Calculated properties

According to MS2, Pb<sub>3</sub>O<sub>4</sub> in P4<sub>2</sub>/mbc, #135 has a theoretical energy gap of 1.2 eV. In the lab, it shows a band gap of 2.25 eV (red lead). According to r2SCAN+D3, Eu2ZnGe2OS6 in P-421m has a theoretical energy gap of 0.2 eV. In the lab, it shows a band gap of 2.35 eV (powder, diffuse reflectance). According to B3LYP, Tl3AsS4 in Pnma (remark: it relaxed far from the starting structure) has a theoretical energy gap of 3.3 eV. In the lab, it shows a band gap of 1.8 eV. At the r2SCANh level, tetragonal CsAuBr3 perovskite in #139 shows a theoretical energy gap of 1.2 eV. As measured, it has an optical gap of 1.6 eV (distorted perovskite, optical reflectivity). At the mBJ level, paratellurite (TeO<sub>2</sub>) (r2SCAN-optimized structure) shows a theoretical energy gap of 3.9 eV. In the lab, it shows an optical gap of 3.75 eV (α). According to r2SCANh, orthorhombic Ag<sub>8</sub>GeS<sub>6</sub> (r2SCAN-optimized structure) has a theoretical energy gap of 1.5 eV. Experimentally, it has a band gap of 1.39 eV (single crystal, photocurrent quantum yield spectra). At the G₀W₀@PBE level, NbS<sub>2</sub>Cl<sub>2</sub> in C2/m, #12 (after r2SCAN+rVV10 structural relaxation) shows a theoretical energy gap of 2.6 eV. As measured, it has a band gap of 1.89 eV (single crystal, 298 K, indirect, optical absorption). According to HSE06 with spin-orbit coupling, YAG (Al<sub>5</sub>Y<sub>3</sub>O<sub>12</sub>) in Ia-3d, #230 (r2SCAN-optimized structure) has a theoretical energy gap of 6.2 eV. Experiment gives it an optical gap of 6.2 eV (garnet, approximate, ultraviolet absorption).